{"compound": "AgSbS", "space_group": "Pnma", "method": "SevenNet-l3i5 (machine-learned potential)", "remark": "without LO-TO splitting", "highest-frequency Γ mode without LO–TO splitting [cm^-1]": 323}
{"compound": "C14H14B2N2O12Pt", "space_group": "P-1, #2", "system": "under 1.5 GPa", "method": "r²SCAN+D3(BJ)", "remark": "without LO-TO splitting", "highest-frequency Γ mode without LO–TO splitting [cm^-1]": 3595}
{"compound": "Ge3SeTe2", "space_group": "Pmmn", "system": "-2.4% uniaxial strain along [100]", "method": "BEEF-vdW", "ΔE vs. the undeformed cell [meV atom⁻¹]": 3.514, "uniaxial tensile stress (negative in compression) [GPa]": -1.645}
{"compound": "MnFe2PdPt2", "space_group": "P4mm, #99", "method": "r2SCAN", "remark": "not the ground state", "second-order elastic constant C13 [GPa]": 155.1, "second-order elastic constant C33 [GPa]": 270.9, "second-order elastic constant C44 [GPa]": 97.77, "max. atomic spin moment ms [μ_B]": 4.118, "Poisson's ratio (Voigt–Reuss–Hill average)": 0.316, "longitudinal sound speed in the polycrystalline material [km/s]": 4.774}
{"compound": "C14H14N4O6", "space_group": "P-1, #2", "system": "under 4.5 GPa", "method": "HSE06+D3(BJ)", "calculated direct band gap [eV]": 3.563}
{"compound": "TiSn2Te6", "space_group": "R-3", "system": "R-3 order with 33% unlike pairs", "method": "LDA", "density of electronic states g(E) within roughly 0.4 eV on either side of the Fermi level [states/eV per atom]": 0.568}
{"compound": "C6H2Br2N2O", "space_group": "P2_12_12_1, #19", "system": "under 1 GPa", "method": "r²SCAN+D3(BJ)", "remark": "doubtful: two programs disagree under rVV10", "hole effective mass mh* harmonically averaged over directions [m₀]": 5.369}
{"compound": "MnFe2SiGe", "space_group": "P2/m, #10", "method": "r2SCAN", "magnetic moment [Bohr magnetons per atom]": 1.5}
{"compound": "LaZnSi2", "space_group": "P2_1/m, #11", "method": "r2SCAN", "density of electronic states g(E) within roughly 0.2 eV on either side of the Fermi level [states/eV per atom]": 0.327}
{"compound": "Ag2BiAsSe4", "space_group": "Imma, #74", "system": "under 2 GPa", "method": "PBEsol", "calculated bandgap [eV]": 0.0}
{"compound": "tin(IV) sulfide", "space_group": "Fd-3m, #227", "method": "DD-r²SCANH", "calculated direct band gap [eV]": 2.430, "lab value": "SnS2 (CdI2 type (C6), P-3m1): smallest direct gap = 2.88 eV (direct transition, optical absorption)"}
{"compound": "cobalt diselenide", "space_group": "C2/m, #12", "system": "under 6 GPa", "method": "HSE06", "mean atomic volume [A^3/atom]": 16, "lab value": "CoSe2 (Pa-3) at ambient pressure: volume = 16.76 Å³/atom (diffraction)"}
{"compound": "SnSb3", "space_group": "Pmm2", "method": "r2SCAN", "density of electronic states g(E) within roughly 0.2 eV on either side of the Fermi level [states/eV per atom]": 0.326, "total-energy difference E − E_R-3m [meV atom⁻¹]": 17.06}
{"compound": "Co3AuNi4", "space_group": "Cm, #8", "method": "HISS", "magnetic moment [Bohr magnetons per atom]": 1.2}
{"compound": "HfTa3SiC2", "space_group": "Cmcm, #63", "system": "same cell size and shape as HfZr3SiC2", "method": "HSE06", "density of electronic states g(E) within roughly 0.4 eV on either side of the Fermi level [states/eV per atom]": 0.363}
{"compound": "Ti2GaC", "space_group": "R3m, #160", "method": "HSE06", "calculated bandgap [eV]": 0.0}
{"compound": "BeHg3TeSe3", "space_group": "Cm", "method": "HSE06", "calculated direct band gap [eV]": 0.540}
{"compound": "chalcopyrite CuBSe2", "method": "SOGGA11-X", "calculated bandgap [eV]": 4.3}
{"compound": "copper vanadium selenide", "space_group": "Imm2, #44", "method": "r²SCAN-L", "remark": "doubtful: it includes the strain energy of another functional's geometry", "ΔEf [eV atom⁻¹]": -0.4}
{"compound": "Cd5Cu", "space_group": "P4/mmm, #123", "method": "MACE-MPA-0 (machine-learned potential)", "ΔEf [eV atom⁻¹]": 0.0}
{"compound": "NiCu3", "space_group": "Pmm2, #25", "method": "PET-OMat-S (machine-learned potential)", "ΔEf [eV atom⁻¹]": 0.0}
{"compound": "MnCu2Ga", "space_group": "Fm-3m, #225", "system": "starting from the Fm-3m structure", "method": "PBEsol", "second-order elastic constant C12 [GPa]": 137.3, "second-order elastic constant C44 [GPa]": 103.3, "max. atomic spin moment ms [μ_B]": 3.421, "Poisson's ratio (Voigt–Reuss–Hill average)": 0.384}
{"compound": "cubic germanium monotelluride", "space_group": "Fm-3m, #225", "method": "HSEsol", "mean atomic volume [A^3/atom]": 26, "lab value": "volume = 27.16 Å³/atom (diffraction)"}
{"compound": "In3GaTe4", "space_group": "P3m1, #156", "method": "PET-OMat-S+D3(BJ) (machine-learned potential)", "remark": "without LO-TO splitting", "highest-frequency Γ mode without LO–TO splitting [cm^-1]": 234}
{"compound": "Mn3Ir4Ga", "space_group": "Pmmm, #47", "system": "(001) in-plane biaxial strain of -2.4%", "method": "HSE06", "calculated bandgap [eV]": 0.0}
{"compound": "TiTaRu2Si4", "space_group": "P4mm, #99", "method": "r²SCAN-L", "ΔEf [eV atom⁻¹]": -0.3}
{"compound": "TiSnTaS6", "space_group": "P3m1, #156", "system": "same cell size and shape as TiSnTaSe6", "method": "SCAN+rVV10", "calculated bandgap [eV]": 0.0}
{"compound": "CS2", "space_group": "Pnma", "method": "rVV10", "calculated direct band gap [eV]": 2.789}
{"compound": "SrFe2O6", "space_group": "P-31m", "method": "optB86b-vdW+SOC", "remark": "not the ground state", "max. atomic spin moment ms [μ_B]": 2.219, "largest single-atom μ_orb (magnitude) [μ_B]": 0.004}
{"compound": "TiMoCo4Ag2", "space_group": "P-4m2, #115", "method": "r2SCAN", "ΔEf [eV atom⁻¹]": 0.4}
{"compound": "Ca3Al3Sn2VO14", "space_group": "P321", "method": "HSE06", "calculated direct band gap [eV]": 3.227, "median energy of optical excitations [eV]": 9.488}
{"compound": "Hg8Cd2SeS5Te4", "space_group": "Cm, #8", "system": "same cell size and shape as Pb8Cd2SeS5Te4", "method": "PBEsol", "⟨dNN⟩ [Å]": 2.623, "mean distance d_avg of the 6 nearest atoms from the Hg site [Å]": 3.048}